RbLiHgTe (space group F-43m) was studied in HSE06, where its calculated VBM–CBM gap equals 1.93 eV. cubic BAs (space group F4̄3m, #216) was studied in evGW0@r2SCAN, where its calculated VBM–CBM gap equals 2.01 eV. Experiment gives BAs (F-43m) a band gap of 1.82 eV (cubic (zinc blende), single crystal, 300 K, UV-visible absorption). SAt (space group P1̄, #2) was studied in rev-vdW-DF2, where its calculated VBM–CBM gap equals 1.11 eV. ZnS (space group P6₃mc, #186) (+1% axial strain along [11̄00] at fixed cross-section) was studied in LDA, where its calculated VBM–CBM gap equals 1.72 eV. Measurements on unstrained ZnS (cubic, F-43m) find a band gap of 3.67 eV (298 K). CuGaAl (space group P4/nmm, #129) was studied in LDA, where its calculated VBM–CBM gap equals 0.00 eV. Within AM05, Ru₂NiAl₂ (space group I4mm, #107) is found to have a calculated VBM–CBM gap of 0.00 eV. Within HSE12, YTiB₄ (space group P6/mmm, #191) (in the YZrB₄ lattice) is found to have a calculated VBM–CBM gap of 0.00 eV. ZrTi₃N₂ (space group Imma, #74) (at 8 GPa) was studied in MS-PBEl, where its calculated VBM–CBM gap equals 0.00 eV. Within r2SCAN+SOC, Mn₃Al (space group Fm3̄m, #225) (remark: not the ground state; doubtful) is found to have a calculated VBM–CBM gap of 0.00 eV. GeSe2 (space group C2221) was studied in r2SCAN+D3(BJ), where its calculated VBM–CBM gap equals 1.46 eV. In experiments on GeSe2 (amorphous), the optical gap is 2.2 eV (optical absorption). Within HSE06, weberite-type La₃TaO₇ (space group Cmcm, #63) (-0.5% uniaxial deformation along [100]) is found to have a calculated VBM–CBM gap of 5.03 eV. Measurements on unstrained La3TaO7 (orthorhombic weberite, Cmcm) find a band gap of 4.6 eV. Mo₃SSe₄Te (space group Cm, #8) (-3.6% biaxial strain in (100), no Poisson relaxation) was studied in HSE06+D3(BJ), where its calculated VBM–CBM gap equals 1.28 eV.